{"compound": "ZnInS2", "space_group": "P-3m1", "method": "HSE", "computed band gap [eV]": 1.50}
{"compound": "tetragonal FrLi2Al6Sb3Te6", "space_group": "P-4m2", "method": "HSE", "computed band gap [eV]": 1.77}
{"compound": "CaAgPO4", "space_group": "Cmcm", "method": "r²SCAN", "computed band gap [eV]": 2.54}
{"compound": "tetragonal PbO", "space_group": "P4/n", "method": "HSE06+D3", "computed band gap [eV]": 2.06, "expt.": "PbO (P4/nmm): band gap 1.94 eV (300 K, optical absorption)"}
{"compound": "monoclinic Al3S4Cl", "space_group": "C2", "method": "r²SCAN", "computed band gap [eV]": 2.81}
{"compound": "rhombohedral YBi(BO3)2", "space_group": "R-3", "method": "HSE", "computed band gap [eV]": 5.16}
{"compound": "monoclinic Mg10Ni5Sc4O21", "space_group": "C2/m", "method": "HSE", "computed band gap [eV]": 4.91}
{"compound": "tetragonal HgIn2GeN4", "space_group": "I-42m", "method": "HSE", "computed band gap [eV]": 0.65}